Computed values

With PBEsol, we obtain for MnNi4Sc (space group #216) a c44 of 94.26 GPa, a largest on-site spin moment of 3.797 μ_B, a Poisson's ratio νH in the Hill approximation of 0.293, a polycrystalline longitudinal sound velocity of 6.126 km s⁻¹, a polycrystalline transverse sound velocity of 3.312 km s⁻¹ and a Debye temperature ΘD from the average sound velocity of 475.6 K. With r2SCAN, we obtain for Hf5Se12Sn (space group #22) (remark: doubtful) a low-frequency dielectric constant of 45.3. With r2SCAN, we obtain for Ag2K2S4Th (space group #12) (+0.8% [100] uniaxial strain) a volume of 25.4 Å³ per atom. With r2SCAN, we obtain for CdMgS4Zn2 (space group #121) (at the lattice parameters of MgCdZn2Se4) an average nearest-neighbor distance of 2.504 Å and a ⟨dNN⟩ (S site, 4-fold coordination) of 2.536 Å. With PBEsol, we obtain for AuCdNiSr (space group #160) a volume of 22.8 Å³ per atom. With r2SCAN, we obtain for T′-CuLa2O4 ((110) in-plane biaxial strain of +2%) a volume of 14.8 Å³ per atom. Measurements on unstrained CuLa2O4 (Cmce) find a volume of 13.63 Å³/atom (diffraction). Calculations on CMo2N3Ti2 (space group #44) with PBEsol yield an E_form of -0.98 eV per atom. Calculations on PtMn (space group P4/mmm) with PET-OMat-S (machine-learned potential) yield a volume of 15.0 Å³ per atom. In the lab, PtMn (P4/mmm) shows a volume of 13.79 Å³/atom (diffraction).